Computed values

Crystal; Symmetry; Case; Functional; Remark; Result; experiment
HfZrN2I2; R3m; -; PBE+D3(BJ); -; compression modulus 54 GPa; -
HgZn5Se6; Pm, monoclinic; neutral Se monovacancy (site 2 of 6), 24-atom simulation cell, with respect to the elemental phases; MACE-MPA-0 (machine-learned potential); -; formation energy 3.6 eV; -
Sr2ZrTiO6(100) slab; I4/m, tetragonal; slab thickness = 8.4 Å; PBEsol; -; electron affinity 3.1 eV; -
TaW2MoS8; P3m1, trigonal; neutral W monovacancy (site 2 of 2), 36-atom simulation cell, with respect to the elemental phases; PET-OMat-S (machine-learned potential); doubtful: it includes the strain energy of another functional's geometry; formation energy 5.7 eV; -
hcp Al; P6_3/mmc, hexagonal; -; PBE+D3(BJ); doubtful; electronic density of states near the Fermi level (within about 0.4 eV) 0.373 states/eV per atom; -
zincblende ZnO; -; -; PBE; -; "longitudinal wave speed c_L in a polycrystal 5.790 km/s; speed of sound (shear waves, polycrystal) 2.695 km/s; Debye temperature from elastic wave velocities 391.4 K"; "ZnO (P63mc): Debye temperature 416 K; ZnO (zincite, P63mc): longitudinal speed of sound 6.4 km/s, transverse speed of sound 2.95 km/s"
rutile CoF2(100) slab; -; slab thickness = 6.9 Å; CHGNet 0.3.0 (machine-learned potential); -; surface energy σ 0.4 J m-2; -
AlAs; -; -; PBE0; -; calculated E_gap 3.0 eV; band gap 2.16 eV (approximate)
KTiZrSnO6; Cm, monoclinic; -; PBEsol; doubtful: the cell and its end members may not have kept one structure; energy of mixing ΔE_mix (reference states: KTiSn2O6 and KTiZr2O6, both in space group Amm2) -36.77 meV per atom; -
CdPTe3; R-3, rhombohedral; nanosheet, number of layers: 1; PW91; -; VBM depth below vacuum 5.1 eV; -
LuSF; R-3m, rhombohedral; Zr atom occupying a Lu lattice site (next to 6 S), 12.5% Zr-doped; AM05; doubtful; "total magnetic moment per cell 0.096 μ_B; maximum atom-resolved spin moment 0.046 μ_B"; -
Ga4Al2P3As3; P3m1; neutral Al-on-P antisite (site 3 of 3), 36-atom cell; HSE06; doubtful: the moment doesn't fit the electron count, so bands are partly filled on this k-mesh; "calculated widest band gap in the vicinity of the Fermi level 0.870 eV; calculated energy of the lowest unoccupied state relative to the highest occupied state 0.000 eV; total magnetic moment per cell 1 μ_B; maximum atom-resolved spin moment 0.084 μ_B"; -
BaSr2Zr2Nb2O12; R3m, rhombohedral; -; LDA; doubtful: it includes the strain energy of another functional's geometry; heat of formation -3.5 eV/atom; -
NaLiAg2Cl4; Pmm2, orthorhombic; -; PBE; -; "orientationally averaged effective hole mass (harmonic average) 1.302 m_e; energy of mixing ΔE_mix (reference states: NaAgCl2 and LiAgCl2, both in space group Pmmn) 8.992 meV per atom"; -
Ta2N; P-31m; -; LDA; -; electronic density of states near the Fermi level (within about 0.4 eV) 0.359 states/eV per atom; -
Sn2S3Se; Ima2; neutral H interstitial, 24-atom cell; PBE; -; "calculated widest band gap in the vicinity of the Fermi level 0.619 eV; calculated energy of the lowest unoccupied state relative to the highest occupied state 0.000 eV"; -
VW2Si6; Immm, orthorhombic; -; r²SCAN; -; electronic density of states near the Fermi level (within about 0.2 eV) 0.287 states/eV per atom; -
In6AlGaTe8; Amm2, orthorhombic; -; LDA; doubtful: it includes the strain energy of another functional's geometry; energy of mixing ΔE_mix (reference states: In3GaTe4 and In3AlTe4, both in space group Cmcm) 0.014 meV per atom; -
InAlPAs; Pmm2, orthorhombic; Si atom occupying a P lattice site, 1 in every 8 substituted; PET-OMAD-S (machine-learned potential); -; substitution energy E_sub 1.7 eV; -
Ge2SSe; P2_1/m, monoclinic; nanosheet, number of layers: 1; LDA; -; orientationally averaged effective hole mass (harmonic average) 0.142 m_e; -
mitrofanovite Pt3Te4; R-3m; neutral Pt vacancy (next to 6 Te), 28-atom cell, Te-rich; PBE; -; formation energy 1.8 eV; -
Li2TaNbO6; Amm2; (010) surface, 9.8 Å film; PBEsol; -; VBM depth below vacuum 7.6 eV; -
CrNiTe2; Imm2, orthorhombic; -; PBE; -; "lattice constant a 4.011 angstrom; unit-cell edge length b 11.38 angstrom; lattice parameter c 7.123 angstrom; crystallographic density D_x 7.478 g/cc; average nearest-neighbor distance 2.698 angstrom; separation of the closest pair of atoms 2.647 angstrom"; -
ZnGeN2(11-20) slab; P3m1, trigonal; slab thickness = 9.6 Å; PET-MAD-S 1.6 (machine-learned potential); -; surface energy σ 1.3 J m-2; -
Pd; -; -; EAM (force field); -; compression modulus 195 GPa; bulk modulus 181 GPa (fcc)
MnZnTe2(001) slab; Pnnm, orthorhombic; slab thickness = 4.2 Å; LDA; -; "average nearest-neighbor distance 2.693 angstrom; slab thickness between the outermost nuclei 3.004 angstrom; separation of the closest pair of atoms 2.677 angstrom"; -
HCdOCl; P6_3mc, hexagonal; -; HSE06@PBE; -; "calculated widest band gap in the vicinity of the Fermi level 3.909 eV; calculated energy of the lowest unoccupied state relative to the highest occupied state 3.909 eV"; -
PtSeTe; P3m1, trigonal; Br atom occupying a Se lattice site, 1 in every 9 substituted; r2SCAN+rVV10; -; electronic density of states near the Fermi level (within about 0.4 eV) 0.310 states/eV per atom; -
HfNb2CN2; Imm2, orthorhombic; -; PBEsol; -; "lattice constant a 3.136 angstrom; unit-cell edge length b 4.402 angstrom; lattice parameter c 9.573 angstrom; crystallographic density D_x 10.16 g/cc; average nearest-neighbor distance 2.194 angstrom; separation of the closest pair of atoms 2.178 angstrom"; -
beta-GaSe; P63/mmc; sheet, 1 layer; HSE06@PBE; -; calculated E_gap 2.9 eV; GaSe (P63/mmc): band gap 2.3 eV (film, 3 layers, 77 K, scanning tunnelling spectroscopy)
beta-InSe; P6_3/mmc, hexagonal; neutral In antisite on the Se site, 32-site supercell, μ_In at the In-rich limit; MACE-MPA-0+D3(BJ) (machine-learned potential); -; formation energy 1.1 eV; -
TiSi3C4; R3m, rhombohedral; -; PBEsol; -; "lattice constant a 3.128 angstrom; lattice parameter c 31.18 angstrom"; -